DFT results

crystal	space group	system	theory	remark	result	experimental value
rock-salt BaSe	Fm-3m	-1.5% uniaxial strain along [110]	GW (G0W0 from PBE)	-	calculated band gap 3.0 eV	unstrained BaSe (Fm-3m): band gap = 3.7 eV
AlMo3Ru2	P4/mmm, #123	in the Ta3Ru2Al lattice	DFT-PBE	-	density of states within about 0.2 eV of the Fermi level 1.091 states/eV per atom	-
rocksalt CdS	-	-	MACE-MPA-0+D3(BJ) (machine-learned potential)	-	formation energy -0.6 eV/atom	CdS (wurtzite, P63mc): formation enthalpy = -144.3 kJ/mol (298 K)
rocksalt CTi	Fm-3m, #225	uniaxial [111] strain of -1.5%	DFT-PBE	-	density of states within about 0.2 eV of the Fermi level 0.151 states/eV per atom; mean Fermi velocity 5.435 10⁵ m/s; Drude plasma energy (mean over directions) 3.608 eV; Drude plasma energy (in the basal plane) 3.519 eV; Drude plasma energy (along c) 3.778 eV; resistivity times mean free path, ρλ (mean over directions) 23.40 10⁻¹⁶ Ω m²	-
AsFeNa	P4/nmm, #129	-	DFT-PBEsol	-	lattice constant a 3.867 Å; lattice constant c 6.845 Å; density 4.987 g/cm³; mean distance to the nearest neighbour 2.526 Å	a = 3.955, c = 7.052 Å (298 K, powder X-ray diffraction)
AlCoNbRh	P4mm, #99	-	MACE-MPA-0 (machine-learned potential)	without LO-TO splitting	highest zone-center phonon 305 cm-1	-
C2GeMo	R3m, #160	-	DFT-PBEsol	-	bulk modulus 198 GPa	-
LaNi2P2	I4/mmm	-	DFT-PBEsol	-	density 7.086 g/cm³; mean distance to the nearest neighbour 2.438 Å; lattice constant a 3.959 Å; lattice constant c 9.517 Å; mean distance from the La site to its 16 nearest neighbours 3.079 Å	a = 4.01, c = 9.604 Å (295 K, X-ray diffraction)
N4TaTiZr2	P4/mmm, #123	-	DFT-r2SCAN	-	volume 11 Å³/atom	-
Ga2La	P6/mmm, #191	in the YGa2 lattice	DFT-PBE	-	density of states within about 0.2 eV of the Fermi level 0.601 states/eV per atom; mean Fermi velocity 4.351 10⁵ m/s	-
ε-TiH2	I4/mmm	at 7.5 GPa	DFT-PBEsol	-	density of states within about 0.2 eV of the Fermi level 0.316 states/eV per atom; mean Fermi velocity 2.864 10⁵ m/s; Drude plasma energy (mean over directions) 3.371 eV; Drude plasma energy (in the basal plane) 3.281 eV; Drude plasma energy (along c) 3.543 eV; resistivity times mean free path, ρλ (mean over directions) 14.98 10⁻¹⁶ Ω m²	-
ordered Sr0.75Ca0.25O	Pm-3m, #221	-	PET-OMat-S (machine-learned potential)	-	volume 17 Å³/atom	-
ordered Sc0.5Ga0.5N	P3m1, #156	(0001) in-plane biaxial strain of +1%	DFT-PBE	doubtful	hole mass (harmonic mean over directions) 1.498 m_e	-
Ag4Bi3Mg4Sb	P-43m, #215	-	PET-OMAD-S (machine-learned potential)	-	shear modulus (Hill average) 14.48 GPa; Young's modulus (Hill average) 39.99 GPa; highest zone-centre vibration of the computed cell 181.2 cm⁻¹; energy of mixing from MgAgSb and MgAgBi in the F-43m structure 2.647 meV/atom; Poisson's ratio (Hill average) 0.381; longitudinal speed of sound in a polycrystal 3.188 km/s	-
GeSi3	Fmm2	+2% uniaxial strain along [100], other dimensions held	DFT-r2SCAN	-	energy relative to the unstrained cell 4.883 meV/atom; uniaxial stress, positive in tension 3.585 GPa	-
Ga	Cmce	-	MACE-MPA-0 (machine-learned potential)	without LO-TO splitting	highest zone-center phonon 197 cm-1	highest zone-centre phonon = 246 cm⁻¹ (Raman scattering)
A15 SiV3	-	-	PW91	-	formation energy -0.4 eV/atom	formation enthalpy = -154.9 kJ/mol, or -0.4014 eV/atom (cubic)
N2NbTi	P-6m2, #187	-	DFT-r2SCAN	-	formation energy -1.6 eV/atom	-
CdTe3Zn2	I-4m2, #119	-	PET-OMat-S (machine-learned potential)	-	mean lattice thermal conductivity at 300 K 6.049 W/(m K); lattice thermal conductivity across the c axis at 300 K 6.667 W/(m K); mean lattice thermal conductivity at 300 K with a single isotope of each element 6.192 W/(m K)	-
Pt2Si	I4/mmm, #139	under an applied pressure of 2 GPa	DFT-PBEsol	-	density of states within about 0.2 eV of the Fermi level 0.249 states/eV per atom; mean Fermi velocity 10.52 10⁵ m/s; Drude plasma energy (mean over directions) 7.240 eV; Drude plasma energy (in the basal plane) 6.044 eV; Drude plasma energy (along c) 9.176 eV; resistivity times mean free path, ρλ (mean over directions) 10.87 10⁻¹⁶ Ω m²	-
Ba2O3Pd	Immm, #71	-	LAK	-	volume 18 Å³/atom	volume = 17.39 Å³/atom (diffraction)
antifluorite Na2O	-	uniaxial [001] strain of -3%	DFT-PBEsol	-	density 2.472 g/cm³; mean distance to the nearest neighbour 2.383 Å; shortest distance from Na to its first shell of neighbours 2.383 Å; longest distance from Na to its first shell of neighbours 2.383 Å; mean transverse strain 0.497 %	unstrained Na2O (Fm-3m): density = 2.36 g/cm³
Li3Sb	Fm-3m, #225	uniaxially strained by +1% along [111], zero transverse strain	revTPSS	-	energy relative to the unstrained cell -0.199 meV/atom; uniaxial stress, positive in tension 1.047 GPa	-
CCaN2	R-3m, #166	under an applied pressure of 20 GPa	DFT-r2SCAN	-	lattice constant a 3.361 Å; lattice constant c 14.73 Å; density 2.768 g/cm³; mean distance to the nearest neighbour 1.486 Å; shortest distance from N to its first shell of neighbours 1.214 Å; longest distance from N to its first shell of neighbours 1.214 Å	CCaN2 (R-3m) at ambient pressure: a = 3.701, c = 14.714 Å (diffraction); CCaN2 (hexagonal, R-3m) at ambient pressure: density = 2.29 g/cm³ (298 K)